Computed values

tetragonal InPt3La2Si4 (space group P-4m2), neutral missing Pt atom (5-fold site), 30-atom simulation cell by r2SCAN -> DOS near EF (about ±0.4 eV) 0.335 states/eV per atom
cubic FeCo (space group Pm-3m) by MS-PBEl -> DOS near EF (about ±0.4 eV) 0.551 states/eV per atom, spin polarization near EF -51.35 %, max. atomic spin moment ms 2.882 μB; vs measured: ordered moment 2.9 μB (for Fe)
hexagonal AgBaP (space group P63/mmc) by r2SCAN+SOC -> volume per atom 26.2 Å³/atom; vs measured: volume 25.76 Å³/atom (diffraction)
tetragonal In4CuAu (space group P4/mmm), (101) face, 14.8 Å slab by r2SCAN -> avg. NN distance rNN 2.741 angstrom, slab thickness between the outermost nuclei 13.04 angstrom, shortest interatomic distance 2.690 angstrom
rhombohedral Al2Ag5 (space group R-3m), (0001) face, 15.8 Å slab by r2SCAN+D3(BJ)-ATM -> DOS near EF (about ±0.2 eV) 0.266 states/eV per atom
WMo2O8 (space group P-3m1) by MS1 -> DOS near EF (about ±0.4 eV) 0.270 states/eV per atom
rhombohedral Ni2CoIrSc4 (space group R-3m), Ti substituting for Sc (8-fold site), on 1 of 16 sublattice sites by HSE06 -> DOS near EF (about ±0.4 eV) 0.489 states/eV per atom
Ga4Al11SiP4Sb12 (space group Cm) by HSE06 -> calculated largest eigenvalue gap in the neighborhood of the Fermi level 0.806 eV, calculated occupied-unoccupied gap 0.000 eV
CoPt2Pd (space group P4/mmm), (110) surface, 7.6 Å film by PBEsol -> workfunction 5.30 eV
tetragonal GaBP2 (space group P-4m2), neutral interstitial H, 32-atom simulation cell by mBJ -> total spin moment per cell 1 μB, max. atomic spin moment ms 0.330 μB
Ca3Al4Sn2 (space group P31m), As substituting for Sn, 1 in 6 by r2SCAN -> DOS near EF (about ±0.4 eV) 0.318 states/eV per atom
tetragonal germanium(IV) sulfide (space group I-42d), Si substituting for Ge, on 1 of 16 sublattice sites by LAK (remark: doubtful: it includes the strain energy of another functional's geometry) -> energy of substitution -1.00 eV
monoclinic Y5LaC3Se3 (space group Cm) by HSE06 -> mixing energy relative to Y2CSe and La2CSe in the R-3m structure 18.31 meV atom⁻¹
monoclinic ZnCaAs (space group C2/m) by PET-MAD-S 1.6 (machine-learned potential) -> heat of formation -0.88 eV per atom
tetragonal In5IrCe (space group P4/mmm), Ga substituting for In (12-fold site), on 1 of 20 sublattice sites by r2SCAN (remark: doubtful: it includes the strain energy of another functional's geometry) -> energy of substitution 0.16 eV
monoclinic Sc6Te2Se (space group C2/m), (010) face, 5.7 Å slab by vdW-DF-cx -> calculated VBM–CBM gap 0.00 eV
orthorhombic In5Ir (space group Pmma), neutral missing In atom (site 1 of 4), 24-atom simulation cell by r2SCAN (remark: doubtful: the result may have an error that comes from the set-up or the analysis) -> average outward displacement of the defect's nearest neighbors 0.134 angstrom
monoclinic zirconium triselenide (space group P21/m), 2D sheet, number of layers: 1 by rev-vdW-DF2 -> E_vac − E_VBM 5.44 eV
hexagonal SnGaMg14 (space group P-6m2), neutral missing Mg atom (next to 2 Ga and 10 Mg), 32 atoms per supercell, pure elements as reference by LDA (remark: doubtful: it includes the strain energy of another functional's geometry) -> formation enthalpy 0.83 eV
orthorhombic RuTaSi (space group Pnma) by HSE06 -> DOS near EF (about ±0.4 eV) 0.455 states/eV per atom
tetragonal Fe7Si (space group I4/mmm), (100) face, 7.9 Å slab by PBEsol -> net magnetization 1.88 μB/atom
InSb3S6 (space group P21/m) by HSE06+D3(BJ) -> calculated min. direct gap 1.346 eV
orthorhombic copper germanate, Ni substituting for Cu, on 1 of 6 sublattice sites by N12 (remark: not the ground state; doubtful: the moment doesn't fit the electron count, so bands are partly filled on this k-mesh) -> total spin moment per cell 6.739 μB, max. atomic spin moment ms 1.498 μB
triclinic BiCoAsO5 (space group P-1), Sb substituting for Bi, on 1 of 4 sublattice sites by PBEsol (remark: doubtful) -> calculated largest eigenvalue gap in the neighborhood of the Fermi level 0.410 eV
orthorhombic Hg3CdMgTe5 (space group Imm2), (010) face, 4.6 Å slab by r2SCAN -> avg. NN distance rNN 2.759 angstrom, slab thickness between the outermost nuclei 3.216 angstrom, shortest interatomic distance 2.736 angstrom
karrooite (magnesium dititanate), P substituting for O (next to 1 Mg and 3 Ti), on 1 of 30 sublattice sites by HISS -> calculated largest eigenvalue gap in the neighborhood of the Fermi level 2.790 eV, calculated occupied-unoccupied gap 2.790 eV, total spin moment per cell 1 μB, max. atomic spin moment ms 0.496 μB; vs measured: undoped MgTi2O5 (pseudobrookite, Cmcm): band gap 3.4 eV
TiV2Mo (space group F-43m), (110) surface, 6.5 Å film by HSEsol+SOC -> workfunction 4.87 eV
h-yttrium indium oxide, C substituting for O (site 3 of 4), on 1 of 18 sublattice sites by HSE06 -> calculated largest eigenvalue gap in the neighborhood of the Fermi level 2.169 eV, calculated occupied-unoccupied gap 2.169 eV, total spin moment per cell 2 μB, max. atomic spin moment ms 1.176 μB; vs measured: undoped YInO3 (P63cm): band gap 3.8 eV (powder, diffuse reflectance edge)
tetragonal Ni2HfSi2 (space group I4/mmm), (100) face, 7.4 Å slab by PBEsol -> workfunction 4.76 eV
tetragonal Sc4AsSe4 (space group I4/m), (110) face, 6.0 Å slab by r2SCAN+rVV10 -> DOS near EF (about ±0.2 eV) 0.662 states/eV per atom
Lu2CAt2 (space group P-3m1) by rVV10 (remark: without LO-TO splitting) -> highest phonon wavenumber at q = 0 (without LO–TO splitting) 436 cm⁻¹
orthorhombic Ag3AsSe4 (space group Pmn21), (100) face, 4.0 Å slab by LDA (remark: doubtful: it includes the strain energy of another functional's geometry) -> surface energy σ 0.50 J m-2